With TASK, we obtain for Mn₃FeB₃C (space group Pm) (under biaxial strain of +2.4% in the (001) plane, other dimensions fixed) a theoretical band-gap energy of 0.00 eV.
Calculations on PtPd2Zn6 (space group C2/m) (-2.25% biaxial strain in the (001) plane) with HSE yield a theoretical band-gap energy of 0.00 eV.
Experimentally, N2 (Pa-3) has an optical gap of 8.5 eV (film, 6 K, VUV absorption). With HSE06+D3(BJ), we obtain for N (space group Pa-3) a theoretical band-gap energy of 9.39 eV.
Calculations on ordered Rb₀.₇₅K₀.₂₅InBiH (space group R3m) (fixed Rb₃KIn₄Sb₄H₄ cell) with r²SCAN yield a theoretical band-gap energy of 0.41 eV.
With HISS, we obtain for FeCo₂Al₃ (space group I4/mmm) (I4/mmm-type order, 56% pairs of dissimilar atoms) a theoretical band-gap energy of 0.00 eV.
With DD-r2SCANH, we obtain for C₂₀H₁₄F₄O₄ (space group P1̄) (P = 0.5 GPa) a theoretical band-gap energy of 4.93 eV.
With HSE12s, we obtain for SnPb₅Se₅Te (space group P3m1) a theoretical band-gap energy of 0.62 eV.
Calculations on ZrTaNb (space group P3m1) (-3.6% biaxial strain in the (0001) plane, other dimensions held) with r²SCAN yield a theoretical band-gap energy of 0.00 eV.